Calculated properties

RuLaSrBaO6 (space group R3, rhombohedral), uniaxial strain ∥ [11-20]: +3%, transverse dimensions constant; DFT-HSE06 (remark: not the ground state); calculated band gap: 2.29 eV
Cu3Au-type Ir3Ti, +2% equibiaxial strain in (001); TPSS; calculated band gap: 0.00 eV
RbPbI3 (rubidium lead triiodide) (space group I4/mcm, tetragonal); DD-r2SCANH; calculated band gap: 2.77 eV
GeI2 (space group P3m1); evGW0@r2SCAN; calculated band gap: 2.97 eV [observed: GeI2 (P-3m1): band gap 2.59 eV (optical measurement)]
Ta2O5 (tantala) (space group C2/m, monoclinic); HLE17 (remark: doubtful: a label or description may not fit the structure that was computed); calculated band gap: 3.23 eV [observed: Ta2O5 (phase not stated): band gap 4.0 eV (approximate)]
InGa2Al3Sb6 (space group P3m1), +2% biaxial strain in the (11-20) plane; r2SCAN+SOC (remark: doubtful: the gap is so narrow that the bands may be crossed or inverted); calculated band gap: 0.04 eV
ZrPdCu (space group I4mm); HISS+SOC; calculated band gap: 0.00 eV
Be4Te3O (space group P-43m, cubic); r2SCAN+rVV10 (remark: doubtful: the gap is so narrow that the bands may be crossed or inverted); calculated band gap: 0.14 eV
RhK2O2F (space group P-3m1, trigonal); B3LYP; calculated band gap: 3.50 eV
SnPdZr (space group P6_3mc, hexagonal); LAK; calculated band gap: 0.00 eV
orthorhombic lanthanum gallate, shear strain of +2.4% between the [100] and [010] directions; DFT-HSE06; calculated band gap: 5.46 eV [observed: unstrained LaGaO3 (orthorhombic perovskite, Pnma): band gap 4.4 eV]
GaKSi (space group P-6m2, hexagonal); DFT (LDA); calculated band gap: 0.15 eV
rock-salt magnesium selenide, -1% equibiaxial strain in (001); QSGW; calculated band gap: 3.55 eV [observed: unstrained MgSe (zinc blende, F-43m): band gap 4.05 eV (300 K)]
ordered Ta0.5Nb0.5Co3Al2 (space group I4/mmm, tetragonal), -1.5% equibiaxial strain in (001); AM05; calculated band gap: 0.00 eV
AgSbO2 (space group C2/c); vdW-DF2; calculated band gap: 1.59 eV
Mo3TaW2 (space group Cmm2, orthorhombic); DFT-HSE06; calculated band gap: 0.00 eV
InSiTe3 (space group P-31m), -0.8% uniaxial strain along [1-100]; optB88-vdW; calculated band gap: 0.41 eV
GaVO4 (gallium vanadate) (space group I4_1/amd, tetragonal), lattice fixed to that of ScVO4; evGW@r2SCAN; calculated band gap: 4.64 eV
Al4Pt (space group R-3m, rhombohedral), lattice fixed to that of NiAl4; DFT (LDA); calculated band gap: 0.00 eV
Zn6S5Te (space group Cm, monoclinic); DFT-HSE06; calculated band gap: 1.81 eV
Al2InZnSr (space group Imm2, orthorhombic), lattice fixed to that of SrZnInGa2; DFT-PBEsol; calculated band gap: 0.00 eV
SnHgCu2S2Se2 (space group Fmm2, orthorhombic); DFT-HSE06; calculated band gap: 0.61 eV
Pd2La2O5 (space group P4_2/m, tetragonal), shear strain of +4.5% between the [001] and [110] directions; DFT-PBEsol; calculated band gap: 1.22 eV
Hg6Se5S (space group C2, monoclinic); evGW0@PBEsol; calculated band gap: 1.57 eV
ordered MgSe0.5Te0.5 (space group R-3m, rhombohedral); DFT-HSE06; calculated band gap: 1.15 eV
ordered In0.75Al0.25P0.5As0.5 (space group Amm2, orthorhombic), +1% [001] uniaxial strain; DFT-HSE06; calculated band gap: 1.25 eV
LaSO (space group I4/mmm, tetragonal); PBEsol0; calculated band gap: 3.64 eV [observed: LaSO (Cmce): band gap 2.56 eV (powder, diffuse reflectance)]
scheelite-type scandium vanadate (space group I4_1/a, tetragonal), (001)-plane biaxial strain: +1.5%, cell clamped out of plane; GW (G0W0@r2SCAN); calculated band gap: 4.04 eV [observed: unstrained ScVO4 (I41/amd): optical gap 3.49 eV (77 K, lowest band of the luminescence excitation spectrum)]
BiYNa2Te4 (space group P2/m, monoclinic), -1% equibiaxial strain in (100); DFT-HSE06; calculated band gap: 1.98 eV
ordered Ga0.2Al0.8P0.4As0.6 (space group I-4m2, tetragonal); SCAN+rVV10; calculated band gap: 1.74 eV
HgLiN (space group R3m, rhombohedral); DFT-HSE06; calculated band gap: 0.00 eV
Na2LiInCl6 (space group R3); RS-DDH; calculated band gap: 7.20 eV